With DFT (PBEsol), we obtain for silver (Ag) (R3̄m, rhombohedral) (-1.5% uniaxial strain along [1-100]) (remark: doubtful) an energy relative to the unstrained structure of 1.523 meV/atom.
With r2SCAN meta-GGA, we obtain for Al₂NP (P3m1, trigonal) (-1.5% biaxial strain in the (0001) plane) an energy relative to the unstrained structure of 5.679 meV/atom and an average of the two in-plane principal stresses (tension taken as positive) of -4.077 GPa.
With rVV10, we obtain for InSbSe₃ (R3m, rhombohedral) (+0.75% biaxial strain in the (0001) plane) an average electron effective mass of 0.28 m_0.
Calculations on delafossite copper indium oxide (R3̄m, rhombohedral) with DFT (PBEsol) yield a lowest optical phonon frequency at Γ (imaginary shown as negative) of 125.2 cm^-1.
Calculations on Al₈As₇Sb (Pm, monoclinic) with HSEsol yield a calculated smallest valence-to-conduction band gap at the same k-point of 1.928 eV.
With DFT (PBE), we obtain for austenitic GaMnNi₂ (-0.5% biaxial strain in the (001) plane) a volume per atom of 12.3 Å³ per atom.
With DFT-LDA, we obtain for TaMnCoAl (F-43m) a volume per atom of 12.4 Å³ per atom.
With DFT (PBE), we obtain for NbScH₂ (Pmmm, orthorhombic) (+2.4% uniaxial strain along [100], other dimensions held) a density of states within about 0.2 eV of the Fermi energy of 0.484 states/eV per atom, an energy relative to the unstrained structure of 4.497 meV/atom and a uniaxial normal stress (compression negative) of 5.221 GPa.
Calculations on NbBiCa₂O₆ (P4/mmm, tetragonal) with BLYP yield a volume per atom of 15.9 Å³ per atom.
With PW91, we obtain for YbTlSSe (R3m) (remark: doubtful: it includes the strain energy of another functional's geometry) a ΔH_f of -1.16 eV atom⁻¹.
With DFT (PBE), we obtain for Mg₂GeSiN₄ (Pc, monoclinic) (+1.5% uniaxial strain along [010]) a longest center-to-vertex distance in the Mg coordination polyhedron of 2.130 Å and a strain averaged over the two transverse directions of -0.383 %.
Calculations on AlSc₃N₄ (Cmmm, orthorhombic) with DFT-LDA yield a length of lattice vector a of 6.116 Å, a unit cell dimension b of 8.717 Å, a lattice constant c of 3.070 Å, a density ρ of 4.422 g/cm³ and a mean nearest-neighbour distance of 2.147 Å.
With PBE+U, we obtain for V2Ru2O7 (Fd-3m) a length of lattice vector a of 9.754 Å.
Calculations on Ag₃AsSe₃ (R3c, rhombohedral) (+1.5% biaxial strain in the (0001) plane) with DFT (PBEsol) yield a volume per atom of 22.4 Å³ per atom. As measured, unstrained Ag3AsSe3 (R3c) has a volume of 23.06 Å³/atom (diffraction).
With DFT (PBEsol), we obtain for vanadium borate (VBO₃) (R3̄c, rhombohedral) (on the lattice of AlBO3) a net spin moment of 0.40 μB/atom. Experiment gives unstrained VBO3 (R-3c) a saturation moment per atom of 0.362 μB (single crystal, static magnetisation).
With SevenNet-0 (machine-learned potential), we obtain for Ag2Au2OSe (Amm2) a B_0 of 46 GPa.
With PET-OMat-S (machine-learned potential), we obtain for Cu2O (Pn-3m) a volume per atom of 13.1 Å³ per atom. In experiments on it, the volume is 12.96 Å³/atom (diffraction).
Calculations on nickel bromide (NiBr₂) (R3̄m, rhombohedral) with rev-vdW-DF2 yield a c44 of 6.01 GPa, a maximum local spin moment of 1.346 Bohr magnetons and a Hill-averaged Poisson ratio of 0.272. As measured, it has an ordered moment of 2 μB (for Ni).
With SCAN, we obtain for HfZrTi2Si8 (Amm2) (-2% biaxial strain in the (001) plane) a density of states within about 0.4 eV of the Fermi energy of 0.236 states/eV per atom.
With DFT (PBEsol), we obtain for AlIn₃O₆ (R3, rhombohedral) a calculated smallest valence-to-conduction band gap at the same k-point of 1.850 eV.
Calculations on 2H-tungsten diselenide (-0.75% biaxial strain in the (0001) plane) with PBE+D3(BJ) yield a length of lattice vector a of 3.256 Å, a lattice constant c of 12.83 Å, a density ρ of 9.637 g/cm³, a mean nearest-neighbour distance of 2.532 Å, a minimum distance from Se to its nearest neighbors of 2.532 Å and a longest center-to-vertex distance in the Se coordination polyhedron of 2.532 Å. In the lab, unstrained WSe2 (2H, P63/mmc) shows a = 3.286 Å. In the lab, unstrained WSe2 (P63/mmc) shows a density of 9.32 g/cm³.
With HSE06+D3(BJ), we obtain for Cd₆SSe₅ (P3m1, trigonal) a calculated smallest valence-to-conduction band gap at the same k-point of 1.536 eV.
With HSE06 hybrid DFT, we obtain for PbTiBa₂O₆ (Fm3̄m, cubic) a calculated smallest valence-to-conduction band gap at the same k-point of 2.972 eV.
Calculations on Cs2AuInI6 (Pmn21) with HSE06@PBE yield a calculated smallest valence-to-conduction band gap at the same k-point of 1.047 eV.
With DFT (PBEsol), we obtain for hafnium germanate (HfGeO₄) (P4̄m2, tetragonal) (remark: doubtful) a calculated smallest valence-to-conduction band gap at the same k-point of 1.031 eV.
With DFT (PBE), we obtain for G-phase Ni₁₆Sc₆Si₇ a length of lattice vector a of 11.42 Å. Experiment gives Ni16Sc6Si7 (Fm-3m) a = 11.429 Å (Mg6Cu16Si7 type).
Calculations on MnSnBi (Fmmm) (-0.75% biaxial strain in the (010) plane) with WC yield a net spin moment of 1.01 μB/atom.
Calculations on Ga₄SeS₃ (P3m1, trigonal) with PBE+D3(BJ) yield a lowest optical phonon frequency at Γ (imaginary shown as negative) of 20.98 cm^-1, a mean clamped-ion dielectric constant of 6.846 and a long-wavelength index of refraction (isotropic average) of 2.617.
With rev-vdW-DF2, we obtain for Si₄Sb₃Br₃ (P2₁/m, monoclinic) a ΔH_f of -0.03 eV atom⁻¹.
Calculations on Al₄NiCoRu₂ (R3̄m, rhombohedral) (+3.6% uniaxial strain along [0001], other dimensions held) with DFT (PBEsol) yield a density of states within about 0.2 eV of the Fermi energy of 0.233 states/eV per atom.
Calculations on cooperite (platinum(II) sulfide) with GFN1-xTB (tight binding) (remark: doubtful: it relaxed to a cell whose proportions differ from the given one's by over 8%; without LO-TO splitting) yield a highest optical phonon frequency at Γ of 370 cm^-1.
Calculations on ZrTi₄Se₁₀ (P3̄m1, trigonal) (on the lattice of Hf4ZrSe10) with DFT (PBE) (remark: doubtful) yield a density of states within about 0.4 eV of the Fermi energy of 0.306 states/eV per atom.